DFT results

With DFT (PBE), we obtain for CdMg₆O₈Zn (C2/m) a me* of 0.33 m_e.
With Stillinger-Weber (force field), we obtain for CdHgSe₂ (P-4m2) (-1% biaxial strain in the (001) plane) an E_strained − E_unstrained of 1.379 meV/atom and an average in-plane stress (tensile positive) of -0.795 GPa.
With DFT (PBE), we obtain for Sr2HfTiO6 (I4/m) a cell volume per atom of 13.1 A^3/atom.
With DFT (PBEsol), we obtain for AlInN₇Sc₅ (Cm) (-0.8% biaxial strain in the (001) plane) a cell volume per atom of 10.9 A^3/atom.
With DFT-LDA, we obtain for SbTeTh (P4/nmm) a density of states within about 0.2 eV of the Fermi energy of 0.473 states/eV per atom.
Calculations on FeMn (P4/mmm) (+1.6% uniaxial strain along [001]) with DFT (PBEsol) (remark: doubtful) yield a density of states within about 0.2 eV of the Fermi energy of 1.485 states/eV per atom, a mean carrier speed at the Fermi energy of 3.278 10⁵ m/s, an E_strained − E_unstrained of 2.301 meV/atom and a uniaxial stress σ (positive in tension) of 4.733 GPa.
With MS2, we obtain for a freestanding sheet of BiGeSbSe₄ (remark: doubtful: the gap is so narrow that the bands may be crossed or inverted) a calculated band gap of 0.14 eV.
With PW91, we obtain for RuIr (P4/mmm) (+2.25% biaxial strain in the (001) plane) a density of states within about 0.2 eV of the Fermi energy of 1.015 states/eV per atom, a mean carrier speed at the Fermi energy of 6.394 10⁵ m/s, an E_strained − E_unstrained of 24.73 meV/atom and an average in-plane stress (tensile positive) of 12.16 GPa.
With SevenNet-0 (machine-learned potential), we obtain for CuPSe₂ (R3m) (remark: without LO-TO splitting) a highest-frequency Γ mode without LO–TO splitting of 324 cm⁻¹.
Calculations on AsGa₃Sb₂ (P3m1) with DFT (PBE) yield a cell volume per atom of 27.9 A^3/atom.
Calculations on CN₂Nb₂V (P3m1) (on the lattice of TiNb2CN2) with AM05 yield a density of states within about 0.2 eV of the Fermi energy of 0.578 states/eV per atom.
With DFT (PBE), we obtain for CoH₂Zr (Cmmm) a density of states within about 0.2 eV of the Fermi energy of 0.487 states/eV per atom.
With spline MEAM (force field), we obtain for lonsdaleite Si (+3.6% biaxial strain in the (0001) plane, other dimensions held) an E_strained − E_unstrained of 40.15 meV/atom and an average in-plane stress (tensile positive) of 8.433 GPa.
With PET-OMAD-S (machine-learned potential), we obtain for Hf₂Mo₃N₅ (R-3m) a cell volume per atom of 10.5 A^3/atom.
Calculations on Fe₂H₂TiZr (Amm2) with DFT (PBE) yield an a-axis length of 4.193 Å, a length of lattice vector b of 2.995 Å, a c of 10.03 Å, a mass density of 6.662 g/cm3 and a mean NN distance of 1.875 Å.
Calculations on InLi₃ (Fm-3m) with DFT (PBEsol) yield a mass density of 3.151 g/cm3, a mean NN distance of 2.853 Å, an a-axis length of 6.588 Å and an average distance from the In site to its 8 nearest neighbors of 2.853 Å.
Calculations on Fe₂Sn (Cmmm) with BLYP yield a density of states within about 0.4 eV of the Fermi energy of 1.071 states/eV per atom and a maximum local spin moment of 1.734 μB.
With DFT (PBE), we obtain for Hg₃SeTe₂ (P3m1) a cell volume per atom of 34.7 A^3/atom.
Calculations on vacancy-ordered double perovskite Cl₆Rb₂Sn with PET-OMat-S (machine-learned potential) yield a cell volume per atom of 31.7 A^3/atom. In the lab, it shows a volume of 28.94 Å³/atom (diffraction).
Calculations on 3R-MoS2 (R3m) with HSE06@PBE yield a calculated Eg^dir of 2.433 eV.
With DFT (PBE), we obtain for AlN₂Sc (P4/mmm) a ΔHf of -1.41 eV per atom.
Calculations on ReS₄Ti (P-6m2) with LDA (VWN) yield a density of states within about 0.2 eV of the Fermi energy of 0.706 states/eV per atom.
With WC, we obtain for corundum-type In₂O₃ (R-3c) (remark: doubtful) a hole effective mass mh* harmonically averaged over directions of 3.162 m_e.
Calculations on CuLi₆Zn (P-6m2) with r2SCAN meta-GGA (remark: doubtful: the cell may not be fully relaxed) yield a mass density of 2.257 g/cm3, a mean NN distance of 2.725 Å, an a-axis length of 5.643 Å, a c of 4.549 Å and an average distance from the Zn site to its 12 nearest neighbors of 2.795 Å.
With DFT (PBEsol), we obtain for Ti2Mo9Cu (C2/m) (+1.12% shear strain between [100] and [001]) a density of states within about 0.4 eV of the Fermi energy of 0.736 states/eV per atom and an E_strained − E_unstrained of 0.538 meV/atom.
Calculations on Mo₃ReS₇Te (Cm) (+2.25% biaxial strain in the (100) plane) with DFT-LDA yield a density of states within about 0.4 eV of the Fermi energy of 0.257 states/eV per atom.
With r2SCAN meta-GGA, we obtain for LaN₄TaZn₂ (I-4m2) a density of states within about 0.2 eV of the Fermi energy of 0.013 states/eV per atom.
With SevenNet-l3i5 (machine-learned potential), we obtain for AlInN₂O₈ (C2) a lowest zone-center optical phonon frequency (negative if imaginary) of 78.51 cm⁻¹.
Calculations on AlBi₂O₆Sc (R3) with SevenNet-l3i5 (machine-learned potential) yield a ΔHf of -2.22 eV per atom.
Calculations on CuPt-ordered GaInSb₂ with PBE+D3 (remark: without LO-TO splitting) yield a highest-frequency Γ mode without LO–TO splitting of 209 cm⁻¹.
Calculations on cubic SrTiO3 (Pm-3m) (started as Pmmm) with DFT (PBE) yield a calculated band gap of 1.76 eV. When SrTiO3 (Pm-3m) is measured, the band gap is 3.2 eV (298 K).
Calculations on HfN (P6₃mc) with vdW-DF-cx (remark: doubtful) yield a mean carrier speed at the Fermi energy of 4.124 10⁵ m/s.